Simulation summary

## platinum (space group R-3m)
r²SCAN+rVV10 results
average DOS within approximately ±0.2 eV of the Fermi level: 1.697 states/eV per atom
average electron speed at the Fermi level: 3.816 10⁵ m/s

## B7As3Sb4 (space group R3), -3.6% biaxial strain in the (0001) plane
r²SCAN results
m_e*: 0.33 m_e

## MgZnBi4Se8 (space group R3m)
r²SCAN+D3(BJ) results
calculated band gap: 0.71 eV

## Co5Pd (space group P4/mmm)
SCAN results
magnetic moment per atom: 1.57 Bohr magnetons per atom

## Ti3TaC2N2 (space group R-3m), +0.75% biaxial strain in the (10-10) plane
r²SCAN results
average DOS within approximately ±0.2 eV of the Fermi level: 0.342 states/eV per atom

## C14H8S6 (space group P21/c), at 1 GPa
r²SCAN+D3(BJ) results
remark: without LO-TO splitting
ω_max(Γ): 3281 cm-1

## NaCl-type mercuric selenide, at 3 GPa
r²SCAN results
atomic volume: 22.8 Å^3/atom
experiment: HgSe (F-43m) at ambient pressure: volume 28.15 Å³/atom (diffraction)

## ZrTi2MoN4 (space group R3m), -1.5% biaxial strain in the (0001) plane
r²SCAN results
remark: doubtful: the average over energy may be far from the value at the Fermi level itself, and can even change the other way
average DOS within approximately ±0.2 eV of the Fermi level: 0.431 states/eV per atom

## Mg2Cd5S7 (space group R3m)
GGA-PBEsol results
orientationally averaged effective hole mass (harmonic average): 0.445 m_e

## La2SnBr2 (space group R-3m)
PET-OMat-S+D3(BJ) (machine-learned potential) results
elastic stiffness coefficient c44: 10.51 GPa
Poisson's ratio ν_H in the Hill approximation: 0.274

## K2CaTiSe4 (space group P1)
r²SCAN results
crystal density: 3.673 g/cm³
mean nearest-neighbor separation: 2.737 angstrom
cell length a: 8.219 angstrom
lattice parameter b: 8.907 angstrom
unit cell dimension c: 10.73 angstrom

## CsCl-type AuY
PET-OMat-S (machine-learned potential) results
atomic volume: 23.4 Å^3/atom
experiment: volume 22.54 Å³/atom (diffraction)

## WSn2Se6 (space group P-6m2), on the lattice of WMo2Se6
HSE results
calculated band gap: 0.00 eV

## CrFe2Cu (space group I4/mmm)
GGA-PBEsol results
remark: doubtful
magnetic moment per atom: 0.57 Bohr magnetons per atom

## Pd3In7 (space group Im-3m), +1.2% uniaxial strain along [001]
r²SCAN results
remark: doubtful
average DOS within approximately ±0.4 eV of the Fermi level: 0.273 states/eV per atom

## ScAuTe2 (space group R-3m)
SCAN+rVV10 results
average DOS within approximately ±0.2 eV of the Fermi level: 0.152 states/eV per atom
average electron speed at the Fermi level: 4.051 10⁵ m/s

## RbIF6 (space group R-3m)
GGA-PBEsol results
optical constant k at λ = 193 nm: 0.557

## V5Rh6Ni (space group Immm), -3% uniaxial strain along [100], other dimensions held
GGA-PBEsol results
average DOS within approximately ±0.4 eV of the Fermi level: 0.967 states/eV per atom
elastic strain energy: 13.28 meV per atom
stress along the uniaxial loading direction (positive for tension): -11.25 GPa

## ZnAu5P (space group P4/mmm)
GGA-PBEsol results
remark: without LO-TO splitting
ω_max(Γ): 226 cm-1

## BeCd2SSe2 (space group Imm2)
HSE results
ΔE_f: -0.75 eV/atom

## InGaBi2 (space group Pmm2), on the lattice of InGaSb2
GGA-PBEsol results
K_0: 65 GPa

## ScTaN2O (space group Fmmm)
GGA-PBEsol results
orientationally averaged effective hole mass (harmonic average): 0.331 m_e

## ScPtCuSn (space group F-43m)
rVV10 results
calculated band gap: 0.00 eV

## Zn5SnSe4Te2 (space group Pmm2)
r²SCAN results
atomic volume: 22.3 Å^3/atom

## Mg3CdF8 (space group Cmmm), +1.5% biaxial strain in the (100) plane
GGA-PBEsol results
low-frequency dielectric constant: 6.5

## Au2Sn3Pb (space group Pn-3m)
GAM results
remark: doubtful: the k-mesh, or the interpolation on it, may be too coarse
average DOS within approximately ±0.4 eV of the Fermi level: 0.627 states/eV per atom

## PrMo2Si2C (space group P4/mmm), -2.25% biaxial strain in the (001) plane, other dimensions held
vdW-DF3-opt1 results
average DOS within approximately ±0.2 eV of the Fermi level: 0.512 states/eV per atom
elastic strain energy: 26.48 meV per atom
average in-plane stress (tensile positive): -12.34 GPa

## Sn2Pb3Se2Te3 (space group Imm2)
PET-OMAD-S (machine-learned potential) results
remark: without LO-TO splitting
ω_max(Γ): 130 cm-1

## Al6As5Sb (space group P3m1)
GFN1-xTB (tight binding) results
remark: without LO-TO splitting
ω_max(Γ): 411 cm-1

## HgGaC4N4S4 (space group I-4)
r²SCAN results
average DOS within approximately ±0.4 eV of the Fermi level: 0.195 states/eV per atom

## Ge3Si3C4 (space group Imm2)
HSE results
average DOS within approximately ±0.2 eV of the Fermi level: 0.076 states/eV per atom

## VHf2NbO8 (space group Cmm2)
GGA-PBEsol results
ΔE_f: -3.08 eV/atom